First-principles data

Q: What does r2SCAN+U give for MnFeF₆ (P-1, No. 2)?
A: The volume is 12.5 Å³/atom.

Task: estimate the DFT-r2SCAN result for ordered MnCu₂Ga₀.₅Al₀.₅ (P4/mmm, No. 123).
Answer: volume 12.9 Å³/atom

Q: What does DFT-r2SCAN give for orthorhombic gadolinium aluminate?
A: The volume is 10.4 Å³/atom.
Experimentally, it has a volume of 10.38 Å³/atom (295 K, diffraction).

Task: estimate the r2SCAN+rVV10 result for magnesium indium selenide (MgIn₂Se₄) (P2₁/m, No. 11).
Answer: volume 27.4 Å³/atom

Q: What does DFT-r2SCAN give for ordered K₀.₅Na₀.₅Ru₂As₂ (P4/mmm, No. 123)?
A: The volume is 19.7 Å³/atom.

Q: What does r2SCAN+U give for Co₅F₁₂ (P2/m, No. 10)?
A: The volume is 12.4 Å³/atom.

Task: estimate the DFT-PBE result for Hf₄Al₃ (P6/mmm, No. 191).
Answer: volume 19.3 Å³/atom

Q: What does DFT-r2SCAN give for Y3Ni3BiSb2 (Imm2)?
A: The volume is 21.5 Å³/atom.

Task: estimate the DFT-r2SCAN result for Ra₂ScTaO₆ (Fm-3m, No. 225).
Answer: volume 14.5 Å³/atom

Task: estimate the r2SCAN+U result for CuMn2F6 (Pca21).
Answer: volume 11.4 Å³/atom

Q: What does DFT-PBE give for BeCN₂ (I-43m, No. 217)?
A: The volume is 17.3 Å³/atom.

Task: estimate the DFT-r2SCAN result for double perovskite Cs₂AgAsCl₆.
Answer: volume 28.4 Å³/atom

Q: What does DFT-HSE06 give for Ni₆Fe₃Si₃O₁₆ (C2, No. 5)?
A: The volume is 9.6 Å³/atom.

Task: estimate the DFT-r2SCAN result for RbBiF4 (I41/amd).
Answer: volume 17.3 Å³/atom

Task: estimate the DFT-r2SCAN result for NaCuMnS2 (Fdd2).
Answer: volume 19.3 Å³/atom

Task: estimate the DFT-r2SCAN result for TaGeAs (I4mm, No. 107).
Answer: volume 16.3 Å³/atom

Q: What does r2SCAN+U give for lead nickelate (PbNiO₃) (R-3, No. 148)?
A: The volume is 12.0 Å³/atom.

Task: estimate the DFT-PBE result for YGaAl (P-6m2).
Answer: volume 20.7 Å³/atom

Q: What does DFT-HSE06 give for Cs₂PbCl₄ (I4/mmm, No. 139)?
A: The volume is 40.4 Å³/atom.

Task: estimate the DFT-r2SCAN result for ZnVO₃ (Cmcm, No. 63).
Answer: volume 13.9 Å³/atom

Q: What does DFT-r2SCAN give for strontium superoxide (Sr(O₂)₂) (Immm, No. 71)?
A: The volume is 14.0 Å³/atom.

Task: estimate the DFT-r2SCAN result for Mn₂RuGa (F-43m, No. 216).
Answer: volume 13.9 Å³/atom

Q: What does DFT-PBE give for LaMgTl (P63mc)?
A: The volume is 29.1 Å³/atom.
Measurements on LaMgTl (P-62m) find a volume of 28.07 Å³/atom (diffraction).

Task: estimate the r2SCAN+U result for MnAl₂O(BO₃)₂ (R-3, No. 148).
Answer: volume 12.2 Å³/atom

Q: What does DFT-r2SCAN give for KMoF₄ (C2/c, No. 15)?
A: The volume is 15.8 Å³/atom.

Q: What does HSEsol give for chalcopyrite lithium gallium telluride?
A: The volume is 29.1 Å³/atom.

Q: What does r2SCAN+rVV10 give for iron tetrachloride (FeCl₄) (Cmmm, No. 65)?
A: The volume is 22.9 Å³/atom.

Task: estimate the r2SCAN+rVV10 result for U3TaSb5 (P63/mcm).
Answer: volume 25.2 Å³/atom

Q: What does DFT-r2SCAN give for RbPt₃Hg₅ (P6/mmm, No. 191)?
A: The volume is 23.1 Å³/atom.

Task: estimate the DFT-r2SCAN result for PaTaN₃ (Cmcm, No. 63).
Answer: volume 12.2 Å³/atom

Q: What does r2SCAN+U give for LiCrTcO4 (Cmc21)?
A: The volume is 10.1 Å³/atom.

Task: estimate the DFT-r2SCAN result for calcium tellurite (CaTeO₃) (P4₁, No. 76).
Answer: volume 15.8 Å³/atom
Measurements on CaTeO3 (P-1) find a volume of 16.45 Å³/atom (275 K, diffraction).